DFT results

With r2SCAN meta-GGA, we obtain for Cu4Pd in I4/m an atomic volume of 12.2 A^3/atom. When Cu4Pd (P42/m) is measured, the volume is 12.44 Å³/atom (diffraction). With DFT (PBEsol), we obtain for Mg2ZnO3 in Cc (+2.4% biaxial strain in the (001) plane, other dimensions held) a static k value of 7.6. With DFT (PBEsol), we obtain for Se2Te5Zn7 in R3m a direction-averaged hole mass mh (harmonic mean) of 0.209 m0. With HSE06 hybrid DFT, we obtain for CaIrO6Pt in P312 an E_f of -1.13 eV per atom. With HSE06 hybrid DFT, we obtain for GeHInSr in P3m1 a calculated band gap of 0.95 eV. Calculations on CdHgSeTe in Pm (-0.8% axial strain in the [001] direction) with Stillinger-Weber (force field) yield an E(ε) − E(0) of 0.321 meV per atom and a σ (uniaxial, tension positive) of -0.417 GPa. With HSE06 hybrid DFT, we obtain for LaCoBN in P4/nmm a lowest ω_opt(Γ) (< 0 if imaginary) of 111.3 1/cm. Calculations on MnNi2Ga in P4/mmm (on the lattice of MnIr2Ga) with SevenNet-0 (machine-learned potential) (remark: doubtful: it relaxed to a cell whose proportions differ from the given one's by over 8%; without LO-TO splitting) yield a highest optical phonon frequency at Γ of 194 1/cm.